- Ti2VNb6O21 (Cm): PBE+U volume 13.9 Å³ per atom
- orthorhombic RuRh (Cmmm): DFT (PBE) density of states within about 0.2 eV of the Fermi level 1.703 states/eV per atom, mean Fermi velocity 3.982 10⁵ m/s
- Mo6InS8 Chevrel phase, -0.75% biaxial strain in the (0001) plane: DFT (PBEsol) strain normal to the (0001) plane 0.946 %
- LaAgCoGe2 (I-4m2): PET-OMat-S (machine-learned potential) lowest optical phonon at the zone centre (negative if imaginary) 82.30 cm⁻¹
- InP (P-6m2): AM05 (remark: doubtful: it includes the strain energy of another functional's geometry) energy relative to the zinc blende structure 370.9 meV/atom
- wolframite NiWO4, no spin: DFT (r2SCAN) lattice constant a 4.515 Å, lattice constant b 5.586 Å, lattice constant c 4.898 Å, density 8.241 g/cm³, mean distance to the nearest neighbour 1.887 Å [experiment: NiWO4 (P2/c): a = 4.599, b = 5.664, c = 4.91 Å (powder X-ray diffraction, on the paper's own axes)]
- rhombohedral GeTiN2 (R-3m), at 15 GPa: DFT (PBEsol) (remark: doubtful) density of states within about 0.2 eV of the Fermi level 0.208 states/eV per atom
- orthorhombic K2CdCrF7 (Imma): PBE+U formation energy -2.97 eV per atom
- hexagonal Co3NiCu3Ag (P-6m2): DFT (PBE) (remark: doubtful: it includes the strain energy of another functional's geometry) formation energy 0.23 eV per atom
- orthorhombic MgTeO4 (Cmcm): MACE-MPA-0 (machine-learned potential) (remark: without LO-TO splitting) highest zone-center phonon frequency 816 cm⁻¹
- trigonal Re2V2S7Te (P3m1): DFT (LDA) density of states within about 0.4 eV of the Fermi level 0.728 states/eV per atom, largest spin moment on one atom 0.021 μB
- tetragonal Ni2TlAl (P4/mmm): DFT (PBE) volume 14.6 Å³ per atom
- cubic Mo (Im-3m), started as bcc: revPBE computed band gap 0.00 eV [experiment: band gap = 0 eV (a metal, no gap)]
- rhombohedral Nb5Al2C3 (R-3m): DFT (PBE) density 6.592 g/cm³, mean distance to the nearest neighbour 2.327 Å, lattice constant a 3.120 Å, lattice constant c 49.72 Å, mean distance from the Nb site to its first shell of neighbours 2.200 Å
- cubic In3Ge (Fm-3m): DFT (LDA) (remark: doubtful: the k-mesh, or the interpolation on it, may be too coarse) density of states within about 0.2 eV of the Fermi level 0.378 states/eV per atom, mean Fermi velocity 12.17 10⁵ m/s
- cubic ZnCr2O4 (Fd-3m), +1.2% biaxial strain in the (001) plane: DFT (PBEsol) (remark: not the ground state; without LO-TO splitting) highest zone-center phonon frequency 649 cm⁻¹ [experiment: unstrained ZnCr2O4 (cubic normal spinel, Fd-3m): highest zone-centre phonon = 684 cm⁻¹ (powder, 300 K, Raman)]
- orthorhombic GaAlN2 (Pmn2_1), -3% biaxial strain in the (100) plane: MACE-MPA-0 (machine-learned potential) volume 10.7 Å³ per atom
- hexagonal Hf3Co3Ge2Si (P-6): MACE-MPA-0 (machine-learned potential) lowest optical phonon at the zone centre (negative if imaginary) 80.28 cm⁻¹
- tetragonal Al4Bi2AsSb (P-42m): HSE06@PBE computed smallest direct gap 0.922 eV
- cubic LuIn3 (Pm-3m): DFT (PBEsol) (remark: doubtful) density of states within about 0.2 eV of the Fermi level 0.414 states/eV per atom, mean Fermi velocity 8.086 10⁵ m/s
- monoclinic AlGaNAs (Cm), Cm order with 56% unlike pairs: DFT (r2SCAN) computed band gap 0.00 eV
- trigonal Hf2TaS3Se3 (P3m1): DFT (LDA) density of states within about 0.2 eV of the Fermi level 0.293 states/eV per atom
- rhombohedral Sb2Te3 (R-3m), -1.5% biaxial strain in the (0001) plane: DFT (LDA) volume 31.0 Å³ per atom [experiment: unstrained Sb2Te3 (R-3m): volume = 31.24 Å³/atom (diffraction)]
- monoclinic VP2O7 (P2_1), +1.2% biaxial strain in the (100) plane: DFT (PBE) lattice constant a 4.826 Å, lattice constant b 8.208 Å, lattice constant c 6.967 Å, density 2.796 g/cm³, mean distance to the nearest neighbour 1.576 Å, shortest distance from P to its first shell of neighbours 1.520 Å [experiment: VP2O7 (P21): a = 4.772, b = 7.871, c = 6.862 Å (powder, diffraction, on the paper's own axes)]
- CuF2, isolated sheet: rSCAN hole mass (harmonic mean over directions) 3.037 m_e, largest spin moment on one atom 0.766 μB
- tetragonal LuRh2As2 (P4/nmm): MACE-MPA-0 (machine-learned potential) (remark: doubtful: it relaxed to a cell whose proportions differ from the given one's by over 8%) formation energy -0.79 eV per atom
- monoclinic Ti7C2N5 (C2/m), C2/m order with 52% unlike pairs: DFT (PBE) density of states within about 0.4 eV of the Fermi level 0.356 states/eV per atom
- tetragonal Sr2TiNbO6 (P4/mmm): SevenNet-0 (machine-learned potential) shear modulus (Hill average) 78.26 GPa, Young's modulus (Hill average) 202.3 GPa, elastic constant C11 263.0 GPa, elastic constant C12 123.8 GPa, elastic constant C13 98.45 GPa, elastic constant C33 295.9 GPa
- Zr2PbSiO8 (I-4m2), +2.4% uniaxial strain along [001]: PBE0@PBE computed band gap 4.39 eV
- zinc-blende GaAs, +1.5% biaxial strain in the (001) plane: GFN1-xTB (tight binding) energy relative to the unstrained cell 2.654 meV/atom, mean in-plane stress, positive in tension 1.163 GPa
- trigonal SnPtS4 (P3m1), +0.8% biaxial strain in the (0001) plane: WC computed smallest direct gap 1.362 eV
- rhombohedral InAlSe3 (R32): DFT (LDA) (remark: without LO-TO splitting) highest zone-center phonon frequency 296 cm⁻¹